Calculated properties

When WNiSi4 (C2/m, monoclinic) is calculated with MS2, the atomic volume is 14.1 Å³ per atom.

When Pt6Ge2Si (P-62m, hexagonal) (+2% axial strain in the [1-100] direction) is calculated with DFT-r2SCAN, the calculated E_g is 0.00 eV.

We ran DFT-PBEsol on TiVO4 (Pmn21, orthorhombic) (+2.25% shear, axes [001] and [100]) and found that its maximum local spin moment is 0.627 Bohr magnetons, its strain energy is 1.254 meV/atom and its shear stress σ_s is 1.103 GPa.

We ran DFT-PBE on W2Al (P42/mnm, tetragonal) and found that its ρ is 14.20 g/cc, its average nearest-neighbor distance ⟨d_NN⟩ is 2.566 Å, its unit cell dimension a is 9.595 Å, its unit-cell edge length c is 5.014 Å and its average distance from the W site to the atoms in its nearest-neighbour shell is 2.885 Å.

We ran DFT-r2SCAN on Sn4S5Se3 (R3m, rhombohedral) (-2.25% [1-100] uniaxial strain, lateral dimensions fixed) and found that its m_e* is 0.35 m0.

When Lu3GaN4 (Pm-3m, cubic) is calculated with DFT-PBEsol, the atomic volume is 12.4 Å³ per atom.

We ran LDA+U on TiSiO4 (Cmmm, orthorhombic) and found that its m_e* is 0.90 m0.

When HfV2IrO8 (C2/m, monoclinic) is calculated with DFT-PBE, the atomic volume is 10.9 Å³ per atom.

When Sc2InN3 (P-3m1, trigonal) (-2% isotropic strain within the (10-10) plane) is calculated with PET-OMAD-S (machine-learned potential), the atomic volume is 11.3 Å³ per atom.

We ran rev-vdW-DF2 on Sn8S3Se3Te2 (Pm, monoclinic) (-1.5% axial strain in the [100] direction) and found that its strain energy is 0.479 meV/atom and its uniaxial stress (tension positive) is -0.357 GPa.

Experiment gives AlSb (F-43m) a volume of 28.86 Å³/atom (diffraction). We ran DFT-PBE on wurtzite AlSb and found that its atomic volume is 30.1 Å³ per atom.

When In2GaAlO6 (R3, rhombohedral) is calculated with GW (G₀W₀@PBE), the calculated minimum vertical band gap is 3.937 eV.

When Zr7As4O8 (P-1, triclinic) is calculated with DFT-PBE, the atomic volume is 16.9 Å³ per atom.

When ZrV2N3 (I4/mmm, tetragonal) is calculated with DFT-PBE, the electronic density of states near the Fermi level (within about 0.2 eV) is 0.678 states/eV per atom.

In experiments on Sc2Si2O7 (C2/m), the Young's modulus is 229 GPa (beta (type C), ceramic, 300 K, nanoindentation). We ran CHGNet 0.3.0 (machine-learned potential) on thortveitite (Sc2Si2O7) (C2/m) and found that its shear modulus (VRH average) is 55.01 GPa, its isotropic Young's modulus in the Voigt–Reuss–Hill (VRH) scheme is 146.4 GPa, its Poisson's ratio (Voigt–Reuss–Hill average) is 0.331, its v_L (polycrystal) is 8.126 km/s, its speed of sound (shear waves, polycrystal) is 4.085 km/s and its Debye temperature derived from elastic moduli is 598.8 K.

When La4O3S3 (P2/m, monoclinic) (4.5 GPa) is calculated with DFT-PBEsol, the m_e* is 0.82 m0.

We ran PET-OMat-S (machine-learned potential) on HfNi4Sn (F-43m, cubic) and found that its shear modulus (VRH average) is 59.28 GPa, its isotropic Young's modulus in the Voigt–Reuss–Hill (VRH) scheme is 158.7 GPa, its elastic stiffness coefficient c11 is 216.7 GPa, its elastic stiffness coefficient c12 is 136.8 GPa, its elastic stiffness coefficient c44 is 77.24 GPa and its Poisson's ratio (Voigt–Reuss–Hill average) is 0.338.

Experimentally, ZnO (P63mc) has a highest zone-centre phonon of 552 cm⁻¹ (the silent B1 mode, at 10 K, by inelastic neutron scattering, on a single crystal). When wurtzite ZnO (+2% [11-20] uniaxial strain, lateral dimensions fixed) is calculated with DFT-PBE (remark: without LO-TO splitting), the highest Γ-point phonon frequency is 497 cm⁻¹.

We ran optB88-vdW on SrC2-II (-1% axial strain in the [001] direction) and found that its uniaxial stress (tension positive) is -0.293 GPa.

In the lab, unstrained Ni3Al (cubic Cu3Au type (L1_2), Pm-3m) shows an ordered moment of 0.075 μB (for Ni, magnetisation). When gamma′-Ni3Al (Pm-3m, cubic) (+2.4% axial strain in the [001] direction) is calculated with DFT-r2SCAN, the electronic density of states near the Fermi level (within about 0.2 eV) is 0.586 states/eV per atom, the average band velocity magnitude at E_F is 3.115 10⁵ m/s, the spin polarization near E_F is -62.54 % and the maximum local spin moment is 0.336 Bohr magnetons.

When stannite-type Cu2ZnSnS4 (+0.75% isotropic strain within the (110) plane) is calculated with PET-OMat-S (machine-learned potential), the strain energy is 0.915 meV/atom and the avg. in-plane stress (+ = tension) is 0.943 GPa.

We ran PET-OMAD-S+D3(BJ) (machine-learned potential) on CdHgBr2I2 (P-4m2, tetragonal) and found that its K_0 is 20 GPa.

When fluorite-type LaH2 (Fm-3m, cubic) (+1.5% axial strain in the [001] direction) is calculated with PET-OMAD-S (machine-learned potential), the lowest zone-centre optic mode frequency (negative when imaginary) is 652.0 cm⁻¹.

Experimentally, ScMn6Sn6 (P6/mmm) has an ordered moment of 2.15 μB (for Mn, roughly, at 2 K, by neutron diffraction). We ran DFT-r2SCAN on ScMn6Sn6 (P6/mmm, hexagonal) and found that its electronic density of states near the Fermi level (within about 0.4 eV) is 0.694 states/eV per atom, its spin polarization near E_F is -28.82 % and its maximum local spin moment is 3.151 Bohr magnetons.